| compound | symmetry | case | method | remark | bulk elastic modulus [GPa] | experimental value |
|---|---|---|---|---|---|---|
| Cr2 Fe1 Ga1 | F-43m | - | PET-OMat-S (machine-learned potential) | - | 138 | - |
| Cu3 S3 Te1 V1 | R3m | - | SevenNet-l3i5 (machine-learned potential) | - | 41 | - |
| Al1 Fe5 Ti6 | Immm | - | SevenNet-0 (machine-learned potential) | - | 181 | - |
| In3 Mg4 Sn1 | P4/mmm | - | PET-OMat-S (machine-learned potential) | - | 42 | - |
| TiFeAs | P-62m | - | PET-OMat-S (machine-learned potential) | - | 130 | - |
| kesterite Cu2ZnSiS4 | I-4 | on the lattice of Cu2ZnGeS4 | PET-MAD-S 1.6 (machine-learned potential) | - | 68 | - |
| P1 Ta1 | P63/mmc | - | DFT-LDA | - | 168 | P1 Ta1 (I41md): bulk modulus 225 GPa (synchrotron XRD in a diamond anvil cell) |
| Ca1 Ge1 Hg1 | P4/nmm | - | PET-MAD-S 1.6 (machine-learned potential) | - | 49 | - |
| Ca1 Mg1 Rb2 Sb2 | P-4m2 | lattice parameters set to Rb2CaMgBi2 values | r2SCAN meta-GGA | - | 16 | - |
| Co2 Fe1 Ga2 Hf1 Ir2 | P-4m2 | - | PET-OMat-S (machine-learned potential) | doubtful: it relaxed to a cell whose proportions differ from the given one's by over 8% | 198 | - |
| TaNb4W5 | P4/mmm | - | PET-MAD-S 1.6 (machine-learned potential) | - | 166 | - |
| Ni1 Pt2 | Cmcm | - | MACE-MPA-0 (machine-learned potential) | - | 236 | - |
| Ag6 Cd1 Ga1 | P4/mmm | - | r2SCAN meta-GGA | - | 98 | - |
| Al5 Co2 Ti1 | P2/m | - | DFT (PBEsol) | - | 134 | - |
| FeCo2Pt5 | Cm | - | PET-OMat-S (machine-learned potential) | - | 157 | - |
| Fe5NiSi2 | P-4m2 | - | SevenNet-l3i5 (machine-learned potential) | - | 214 | - |